Computed values

Compound	Space group	System	Theory	Remark	Computed bandgap [eV]	experiment
Cu5GaAl2	I4/mmm	(100) surface, 10.5 Å film	r2SCAN+SOC	-	0.00	-
WTa$_2$S$_5$Se	Cm	-	HSE06+D3(BJ)	-	0.00	-
scheelite-type potassium pertechnetate(001) surface	I4$_1$/a	6.3 Å thick film	HSE06 hybrid DFT	-	4.89	-
AlZn$_3$Y$_4$(10$\bar{1}$0) surface	R$\bar{3}$m	7.2 Å thick film	HSEsol	-	0.00	-
CoRuMnV(110) surface	F$\bar{4}$3m	4.1 Å thick film	PBEsol+DMFT	-	0.00	-
Zn$_3$Au$_2$Ni	-	(101)-oriented film, film thickness ~9 Å, plane indexed on the ordered lattice, Pt replacing the outermost Au atoms	HSE03	-	0.00	-
LuFeNO	P4/mmm	(110) surface, 4.6 Å film	TM	-	0.00	-
AlNaPo$_2$	I4/mcm	-	HSE06 hybrid DFT	-	1.35	-
RhHfSi	-	(100)-oriented film, ca. 13 Å thick, outermost hafnium exchanged for titanium	HSE06 hybrid DFT	-	0.00	-
ordered Ga$_{0.4}$Al$_{0.6}$P$_{0.2}$As$_{0.8}$	R3m	-	HSE06 hybrid DFT	-	1.96	-
In$_5$Zr$_4$Sc(110) surface	P4/mmm	8.8 Å thick film	HSE03	-	0.00	-
IrFe$_2$	Cmcm	-	PBEsol+DMFT	not the ground state	0.00	-
indium oxide(11$\bar{2}$0) surface	R$\bar{3}$	8.3 Å thick film	HSE06 hybrid DFT	-	2.45	bulk In2O3 (cubic bixbyite, Ia-3): band gap = 2.9 eV
Ca2RuH6	Fm-3m	(111) surface, 16.4 Å film	DFT-LDA	-	2.30	-
ordered Ga$_{0.75}$Al$_{0.25}$As$_{0.75}$Sb$_{0.25}$(11$\bar{2}$0) surface	R3m	8.2 Å thick film	HSEsol	-	1.44	-
Sn$_2$Si$_5$(100) surface	C2/m	hydrogen-terminated film, 16.4 Å thick	HISS	-	1.17	-
Co$_2$Sc$_7$Se$_2$	Imm2	-	optPBE-vdW	-	0.00	-
In$_2$PdSr$_2$(001) surface	C2/m	11.0 Å thick film	r2SCAN+SOC	-	0.00	-
ordered Hf$_{0.5}$Zr$_{0.25}$Ti$_{0.25}$Ir$_2$Zn	Imm2	-	DFT (PBEsol)	-	0.00	-
TaZn3	P63/mmc	(0001) surface, 6.7 Å film	r2SCAN meta-GGA	-	0.00	-
Sn$_2$Ni$_3$(10$\bar{1}$1) surface	R$\bar{3}$m	17.6 Å thick film	r2SCAN+rVV10	-	0.00	-
SnTe$_5$	Cmcm	-	HSE06 hybrid DFT	-	0.00	-
BaLa2Zn3	P4/mmm	-	r2SCAN meta-GGA	-	0.00	-
IrCuB	Fdd2	(010) surface, 9.9 Å film	r2SCAN+SOC	-	0.00	-
Bi$_2$In$_2$Au$_3$(110) surface	C2/m	4.1 Å thick film	HSE06 hybrid DFT	-	0.00	-
As$_2$SSe$_2$	R$\bar{3}$m	-	HSEsol	-	0.90	As2SSe2 (amorphous): optical gap = 1.62 eV (298 K, photon energy where absorption coefficient is about 8 cm-1, optical transmission)
RhScLaSi$_2$(100) surface	I$\bar{4}$m2	8.3 Å thick film	HISS	-	0.00	-
SnGaIr$_2$Ba(100) surface	P4/nmm	8.9 Å thick film	HSE06 hybrid DFT	-	0.00	-
AcOH(10$\bar{1}$0) surface	R$\bar{3}$m	7.2 Å thick film	HISS	-	3.80	-
SnInI$_3$(0001) surface	R$\bar{3}$	7.8 Å thick film	HSE06 hybrid DFT	-	2.57	-
PtNi2	Cmcm	(001) surface, 9.2 Å film	HSE06 hybrid DFT	-	0.00	-
La$_3$Ba(110) surface	P4/mmm	5.2 Å thick film	vdW-DF-cx	-	0.00	-